Calculated properties

Within r²SCAN, intermetallic Nb₂Ru₅Ir in #38 is found to have a calculated density of 12.58 g/cm3, a mean NN distance of 2.694 Å, an a-axis lattice constant of 4.379 Å, a lattice parameter b of 5.533 Å, a c of 9.625 Å and a mean Nb-site bond distance (CN = 12) of 2.746 Å.

Within HSE06+D3(BJ), Si2Sb2Te5Se in P1 is found to have a theoretical band gap of 1.01 eV.

Within r²SCAN+D3(BJ)-ATM, Ba₃Sc₂Cu₂O₅S₂ in #139 (-2.25% uniaxial strain along [001], other dimensions held) is found to have a ΔE vs. the undeformed cell of 2.870 meV/atom and a uniaxial stress (tension positive) of -2.532 GPa.

Cd2N2SeS5 in P1 was studied in HSE06+D3(BJ), where its DOS within ~0.4 eV of EF equals 0.127 states/eV per atom and its mixing enthalpy with respect to R3̄ CdNSe₃ and R3̄ CdNS₃ equals -0.267 meV/atom.

Within GGA-PBEsol, Pb₇Se₅Te₂ in #166 is found to have a lowest zone-center optical phonon frequency (negative if imaginary) of 24.30 cm⁻¹.

Within SevenNet-l3i5 (machine-learned potential), SrIrFeB₂ (strontium iridium iron boride) in #119 (remark: without LO-TO splitting) is found to have a top zone-centre optical mode of 587 cm⁻¹.

TiZr₂S₃Se₃ in #156 was studied in SCAN (remark: doubtful: it includes the strain energy of another functional's geometry), where its E_form equals -1.55 eV atom⁻¹.

Within GGA-PBEsol, ZnHgTe₂ (zinc mercury telluride) in #156 (+1.5% biaxial strain in the (11-20) plane) is found to have a lowest zone-center optical phonon frequency (negative if imaginary) of 19.85 cm⁻¹.

Within GGA-PBEsol, TiGeSi2O8 in Immm (-1.6% biaxial strain in the (001) plane) is found to have a ΔE vs. the undeformed cell of 11.41 meV/atom and a mean in-plane stress (negative in compression) of -13.33 GPa.

CdHgS₂ (cadmium mercury sulfide) in #122 was studied in GGA-PBEsol, where its lowest zone-center optical phonon frequency (negative if imaginary) equals 30.71 cm⁻¹ and its lattice thermal conductivity in the c direction at room temperature equals 1.706 W/m·K.

Within r²SCAN+D3(BJ), V₂TiS₅Te in #156 is found to have a total magnetic moment per atom of 0.22 Bohr magnetons per atom.

intermetallic BaMgIn₃ in #107 was studied in r²SCAN+rVV10, where its atomic volume equals 29.1 Å3/atom.

Within LDA, RhAl3 in P63/mmc is found to have an E_form of -0.65 eV atom⁻¹.

MgIr2Sn2 in P-3m1 (+1.5% biaxial strain in the (11-20) plane) was studied in LDA (VWN), where its theoretical band gap equals 0.00 eV.

In the lab, Ti2N (P42/mnm) shows a volume of 12.37 Å³/atom (diffraction). Within LDA, epsilon-Ti2N in P42/mnm is found to have an atomic volume of 11.8 Å3/atom.

Within PET-OMat-S (machine-learned potential), Cu₆BSn₂ in #225 (remark: doubtful: the cell is unstable against strain in DFT) is found to have an elastic constant C11 of 153.9 GPa, an elastic constant C12 of 78.55 GPa and an elastic constant C44 of -54.65 GPa.

HfZrTiTeS₅ in #1 was studied in r²SCAN+D3(BJ), where its mean bond length at the Te site for 3-fold coordination equals 2.849 Å.

Ga₅PBi₂Sb₂ in #160 was studied in r²SCAN+D4, where its theoretical band gap equals 0.00 eV.

TbRu₂B₂ (terbium ruthenium boride) in #139 was studied in GGA-PBEsol, where its atomic volume equals 13.9 Å3/atom.

Within r²SCAN, intermetallic Ag₂AuIn in #123 is found to have a calculated density of 11.88 g/cm3, a mean NN distance of 2.901 Å, an a-axis lattice constant of 4.102 Å, a c of 4.382 Å and a mean Ag-site bond distance (CN = 12) of 2.968 Å.

Within B1WC, Na₃TeF in #221 is found to have a theoretical band gap of 3.26 eV.

TaMnRh2 in P4/mmm was studied in r²SCAN (remark: doubtful: it relaxed to a cell whose proportions differ from the given one's by over 8%), where its E_form equals -0.54 eV atom⁻¹.

Experiment gives unstrained MgTe (β, wurtzite, P63mc) a band gap of 3.49 eV (direct). Within HSE12s, wurtzite MgTe (+1.5% biaxial strain in the (0001) plane) is found to have a theoretical band gap of 3.16 eV.

Within GGA-PBEsol, Sn₂Ge₂Te₇Se in #1 is found to have an E_form of -0.03 eV atom⁻¹.

Within HSE, AlGa4N3O3 in Pmm2 is found to have an electron effective mass m* of 0.28 m_e.

Within Tersoff (force field), GeSi₂ in #119 (-3% biaxial strain in the (001) plane) is found to have a ΔE vs. the undeformed cell of 18.06 meV/atom and a mean in-plane stress (negative in compression) of -4.701 GPa.

intermetallic CrAg₈ in #139 was studied in r²SCAN, where its atomic volume equals 17.2 Å3/atom.

Mg2TaN3 in Cmc21 was studied in r²SCAN+SOC (remark: doubtful: it includes the strain energy of another functional's geometry), where its E_form equals -1.27 eV atom⁻¹.

BaBeSnO₄ (barium beryllium tin oxide) in #8 was studied in GGA-PBEsol (remark: without LO-TO splitting), where its top zone-centre optical mode equals 797 cm⁻¹.

Within MACE-MPA-0 (machine-learned potential), intermetallic CoNi₂Ga in #123 (-1% uniaxial strain along [001]) is found to have a ΔE vs. the undeformed cell of 0.525 meV/atom and a uniaxial stress (tension positive) of -1.409 GPa.

Within r²SCAN, Cu₂YBiO₆ (copper yttrium bismuth oxide) in #146 (remark: doubtful) is found to have an E_form of -1.57 eV atom⁻¹.

Rb₃KO₂ (rubidium potassium oxide) in #115 was studied in HSE, where its atomic volume equals 25.1 Å3/atom.